## InGaAl2O6 (R3)
HSE06@PBE results
theoretical width of the largest electronic gap close to EF: 4.825 eV
theoretical highest occupied to lowest unoccupied eigenvalue gap: 4.825 eV

## SbNbO4 (Pna21), neutral Nb interstitial, 48-atom cell
PBEsol results
total spin magnetic moment of the cell: 1 Bohr magnetons
largest on-site spin moment: 0.202 Bohr magnetons

## calcite-type FeBO3
r2SCAN results
remark: not the ground state
spin polarization near the Fermi level: -20.21 %
largest on-site spin moment: 4.212 Bohr magnetons
experiment: ordered moment = 4.7 μB (for Fe, at 77 K)

## MgCdZn2O4 (magnesium cadmium zinc oxide) (Amm2, No. 38)
LDA results
theoretical smallest valence-to-conduction band gap at the same k-point: 0.682 eV

## Pt2Si (platinum silicide) (P-62m, No. 189), (10-10)-oriented surface, 11.2 Å thick film
r2SCAN results
γ_surf: 1.56 J m-2

## PbCdI4 (P2/m), sheet, 1 layer
PBE+D3(BJ) results
theoretical smallest valence-to-conduction band gap at the same k-point: 2.577 eV

## TiSn2SiO8 (P3m1)
r2SCAN results
theoretical E_gap: 3.67 eV

## TiH2, (101) film, about 8 Å thick, with F for the outermost H
PBE results
WF: 4.06 eV